Computed values

zinc-blende InN, (110)-oriented surface, film 3.6 angstroms in thickness by HSE06 hybrid DFT => calculated minimum vertical band gap 2.017 eV [experiment: bulk InN (zincblende, F-43m): band gap 0.61 eV (direct)]
PtHfS4 [P2/m, #10], sheet, 2 ML by GLLB-SC (remark: doubtful: the cells may differ in a second way, such as a distortion that only some of them made, so their differences needn't come from the stated change) => calculated minimum vertical band gap 1.849 eV
PdCs2I6 [I4/mmm, #139], (100)-oriented surface, film 9.2 angstroms in thickness by HSE06@PBE => calculated minimum vertical band gap 1.773 eV
Ca2NH [P-3m1], (10-10) surface, 9.0 Å film by HSE06@PBE => calculated minimum vertical band gap 2.187 eV
ZnMg3O4 [R-3m, #166], (11-20)-oriented surface, film 6.0 angstroms in thickness by HSE06 hybrid DFT => calculated minimum vertical band gap 2.936 eV
SnSi2Ge3 [I-4m2, #119], (100)-oriented surface, 4.0 Å film with H-terminated surfaces by HSE06 hybrid DFT => calculated minimum vertical band gap 2.198 eV
NbOBrI [C2] by PBE+D3(BJ) => calculated minimum vertical band gap 0.874 eV
BiSbSeTe2 [R3m, #160], sheet, layer number N = 1 by PBEsol+D3(BJ) => calculated minimum vertical band gap 1.025 eV
SiGe [P6_3/mmc, #194], (0001)-oriented surface, 19.3 Å film with H-terminated surfaces by HSE06@PBE => calculated minimum vertical band gap 1.448 eV
AlInP2 [P3m1, #156] by r2SCAN meta-GGA => calculated minimum vertical band gap 2.049 eV [experiment: Al0.5In0.5P (alloy, F-43m): smallest direct gap 2.69 eV (film, 5 K)]
InGaO3 [R-3, #148], (0001)-oriented surface, film 4.7 angstroms in thickness by PBE0@PBE => calculated minimum vertical band gap 3.742 eV [experiment: bulk InGaO3 (β-Ga2O3 type, C2/m): band gap 3.3 eV (approximate)]
Y3In2N5 [R-3m], (11-20) surface, 3.4 Å film by DFT (PBE) => calculated minimum vertical band gap 0.766 eV
PtCs2Br6, (110) film, ~8 Å thick, indexed on the ordered crystal's axes, outermost Br replaced by Cl by DFT (PBE) => calculated minimum vertical band gap 1.756 eV
LiAgF4 [P21/c], (001) surface, 8.1 Å film by r2SCAN meta-GGA => calculated minimum vertical band gap 1.514 eV
HfSiC2 [P3m1], (11-20) surface, 10.0 Å film by HSE06@PBE => calculated minimum vertical band gap 2.072 eV
Zn2SSe [P3m1, #156], (11-20)-oriented surface, film 7.9 angstroms in thickness by HSE06 hybrid DFT => calculated minimum vertical band gap 3.413 eV